First-principles data

(SF6)(SeF6)7 [R-3] | HSE06+D3 | energy of formation -1.7 eV/atom
Gd3In5O12 [Ia-3d] | DFT-HSE06 | calculated band gap 3.4 eV
orthorhombic Nb₂BN [Cmcm] | DFT-PBEsol | shear modulus 190 GPa | Young's modulus 472 GPa
Sn3As4 [P-43m] | r²SCAN+rVV10 | volume 28 Å³/atom
trigonal Zr₂N₂S [P-3m1] | DFT-r2SCAN | volume 15 Å³/atom; vs observed: volume 14.43 Å³/atom (diffraction)
monoclinic ZrFe₂P₁₂(10-1) surface [C2/c] | DFT-r2SCAN (remark: on (10−1), with the saddle 0.08 eV below the gas) | barrier to splitting gaseous NH3 in r2SCAN 0.00 eV
hexagonal ArEr₉Ni₁₈Al₂₇ [P6/mmm], without spin polarization | DFT-r2SCAN | volume 15 Å³/atom
12R-Cs₂NaFeF₆ | r²SCAN+U | density 4.43 g/cm³ | energy above competing phases -33 meV/atom
tetragonal Al₂GeSe [I-42d] | TASK | calculated excess of the least direct gap over the band gap in TASK 0.22 eV
rhombohedral Ti₄WC₅ [R-3m] | r²SCAN+rVV10 | calculated band gap 0.0 eV
hexagonal CaRh₃Ge₂ [P6/mmm] | DFT-r2SCAN | energy of formation -0.8 eV/atom
orthorhombic La₄AuGe₃ [Pmm2] | DFT-r2SCAN | energy of formation -0.9 eV/atom
rhombohedral TiZn₃Ga₃ [R-3m] | DFT-r2SCAN | net moment 0.0 μB/atom
CaAg2Te2 [P-3m1] | HSEsol | energy of formation -0.8 eV/atom
orthorhombic Ge₂ON₂ [Cmc2₁] | DFT-HSE06 | calculated band gap 4.4 eV
monoclinic P₄S₄ (tetraphosphorus tetrasulfide) [P2₁/c], (10-2) surface | r²SCAN+rVV10 | surface energy 0.2 J/m2
trigonal Rb₂Pb₂Ge₂O₇ [P-3m1] | G0W0 from r²SCAN (with r²SCAN's spin-orbit coupling added) | calculated least direct gap by G0W0 with spin-orbit coupling 5.30 eV | calculated excess of the least direct gap over the band gap by G0W0 with spin-orbit coupling 0.16 eV
tetragonal CuInSiTe₄ [I-4] | r²SCANh | energy of formation -0.3 eV/atom
orthorhombic Sc₃AsS₂ [Immm] | r²SCAN+rVV10 | elongation of the equilibrium shape 1.02 | flatness of the equilibrium shape 1.003 | mean surface energy of the equilibrium shape 0.83 J/m² | formation energy of a 5 nm particle -1.845 eV per atom | sphericity of the equilibrium shape 0.81
Y3Rh5Ga2 [R-3m] | DFT-r2SCAN | volume 18 Å³/atom
rhombohedral CdInSbTe [R3m], temperature: 300 | Boltzmann equation in PET-MAD, on a structure that the potential relaxed and DFT didn't | mean lattice thermal conductivity at 300 K by the Boltzmann equation in a learned potential 5.93 W/(m K) | lattice thermal conductivity in its best direction at 300 K by the Boltzmann equation in a learned potential 6.05 W/(m K) | lattice thermal conductivity in its worst direction at 300 K by the Boltzmann equation in a learned potential 5.67 W/(m K) | ratio of the best direction's lattice thermal conductivity to the worst's at 300 K by the Boltzmann equation in a learned potential 1.07 | mean lattice thermal conductivity with one isotope of each element at 300 K by the Boltzmann equation in a learned potential 5.99 W/(m K) | mean width of the phonons, as a share of their frequency, at 300 K by the Boltzmann equation in a learned potential 1.55 %
monoclinic Mg₂CdTe₃ [Cc], neutral tellurium monovacancy, Te-rich regime | DFT-r2SCAN | defect formation energy 3.2 eV
Sr16CuCo7Te8O48 [P-1] | r²SCAN+U | bulk modulus 138 GPa
monoclinic Mg₂BN₂Br [C2/c] | DFT-HSE06 | energy of formation -1.2 eV/atom
CaYAlO4 [Cmcm] | DFT-r2SCAN | net moment 0.0 μB/atom
trigonal LaGeSbO₆ [P312] | DFT-r2SCAN | net moment 0.0 μB/atom
monoclinic MgZn₂₃Ga₂₄O₂₄N₂₄ [Cm] | DFT-r2SCAN | density 5.80 g/cm³ | energy above competing phases 84 meV/atom | cohesive energy 4.09 eV/atom
orthorhombic Y₂Co₃Al₉ [Cmcm] | DFT-r2SCAN | shear modulus 85 GPa | Young's modulus 206 GPa
orthorhombic NaLi₂In₆ [Immm] | DFT-r2SCAN | calculated band gap 0.0 eV
orthorhombic GeSe₂ (germanium(IV) selenide) [Fdd2], gallium atom occupying a germanium lattice site | the study of a defect (r²SCAN+rVV10, against HSE06's band edges, with one trapped carrier's self-interaction removed) | defect's formation energy in mid-gap, under the growth that favours it 0.34 eV
PbY3N2 [P63/mmc] | DFT-r2SCAN | bulk modulus 112 GPa
tetragonal Pd₃Pt₂ [I4/mmm] | DFT-r2SCAN | volume 15 Å³/atom